Within r2SCAN+rVV10, Sn<sub>3</sub>S<sub>2</sub>Se<sub>4</sub> in P-3m1 ((0001)-plane biaxial strain: +3%) is found to have a computed energy band gap of 0.8 eV. Within HSE06 hybrid DFT, MgSnSe<sub>2</sub> in P-3m1 (at the lattice parameters of MgGeSe<sub>2</sub>) is found to have a computed energy band gap of 0.4 eV. Within r2SCANh, CdHgZn<sub>2</sub>Se<sub>4</sub> in P-42m is found to have a computed energy band gap of 1.3 eV. Within PBEsol+DMFT, MnZnCl<sub>2</sub> in C2/m is found to have a computed energy band gap of 1.1 eV. ordered AgBr<sub>0.2</sub>I<sub>0.8</sub> in I4/mmm ((110)-plane biaxial strain: +2%) was studied in DFT (PBEsol), where its computed energy band gap equals 0.3 eV. Within PBE0, YAgS<sub>2</sub> in C2 is found to have a computed energy band gap of 2.9 eV. Measurements on CaTe (Fm-3m) find an optical gap of 4.1 eV. rock salt CaTe in Fm-3m was studied in DD-RSH-CAM, where its computed energy band gap equals 2.6 eV. Ge<sub>5</sub>SSe<sub>3</sub>Te in R3m (3 GPa) was studied in HSEsol+SOC, where its computed energy band gap equals 0.4 eV. As measured, AuSn (P63/mmc) has a band gap of 0 eV (B8_1, a metal, no gap). Within HISS, delta-AuSn in P63/mmc is found to have a computed energy band gap of 0.0 eV. Within vdW-DF3-opt2, Sr2Pt3Cu in R-3m is found to have a computed energy band gap of 0.0 eV. Zr<sub>3</sub>Pd<sub>4</sub>Sb<sub>4</sub> in I-42m was studied in HSE06 hybrid DFT, where its computed energy band gap equals 0.9 eV. LaAgCuZn<sub>3</sub> in Amm2 was studied in HSE06 hybrid DFT, where its computed energy band gap equals 0.0 eV.